DFT results

Formula, Symmetry, Case, Method, Theoretical E_g [eV], lab value
B4 magnesium sulfide, -, -, HSE06@PBE, 4.48, -
RbO3Br, R3m, -0.5% biaxial strain in the (0001) plane, HSE06@PBE, 5.22, -
ordered In0.5Ga0.5N, P3m1, -1.2% biaxial strain in the (0001) plane, PBE, 0.36, "In0.5Ga0.5N (alloy, wurtzite, P63mc): band gap = 1.75 eV (film, 295 K, optical absorption)"
ZnSe (zinc selenide), -, -2% biaxial strain in the (001) plane, PBE0@PBE, 3.14, "unstrained ZnSe (zincblende, F-43m): band gap = 2.67 eV"
MgGeN2, R-3m, -, HSE06@PBE, 3.61, "MgGeN2 (Pna21): band gap = 4.28 eV (film, optical transmittance)"
rorisite (CaFCl), P4/nmm, -3% biaxial strain in the (001) plane, HSE06@PBE, 7.34, -
CdTe (cadmium telluride), -, +1.5% biaxial strain in the (001) plane, GW (G₀W₀@PBE), 1.27, "unstrained CdTe (β, F-43m): band gap = 1.44 eV (300 K)"
β-HGaO2, -, -, PBE, 3.46, "HGaO2 (α, orthorhombic, Pnma): optical gap = 5.27 eV (direct allowed, sol-gel film on quartz annealed at 300 C, UV-VIS absorption)"
LiF, Fm-3m, -, PBE0@PBE, 12.29, "band gap = 13.6 eV (direct, at zone centre)"
AlBN2, P-4m2, "+4.5% biaxial strain in the (001) plane, other dimensions held", PBEsol, 2.76, -
ordered Ga0.5Al0.5N, P3m1, -, GW (G₀W₀@PBE), 4.28, -
MoW2, I4/mmm, -, PBEsol, 0.00, -